First-principles data

[PBE+D3] c-BP, at a pressure of 5 GPa: volume = 11 Å³ per atom [experimental value: BP (F-43m) at ambient pressure: volume = 11.68 Å³/atom (diffraction)]
[GGA-PBEsol] face-centered cubic K: bulk modulus = 4 GPa [experimental value: K (Im-3m): bulk modulus = 3.2 GPa (isothermal)]
[GGA-PBEsol] beta1-ZnPd: resistivity times mean free path, ρλ (in the basal plane) = 14.67 10⁻¹⁶ Ω m², resistivity times mean free path, ρλ (along c) = 7.212 10⁻¹⁶ Ω m²
[GGA-PBEsol] intermetallic Mo₂Al₃ (I4/mmm, no. 139) (remark: without LO-TO splitting): highest zone-center phonon frequency = 345 cm⁻¹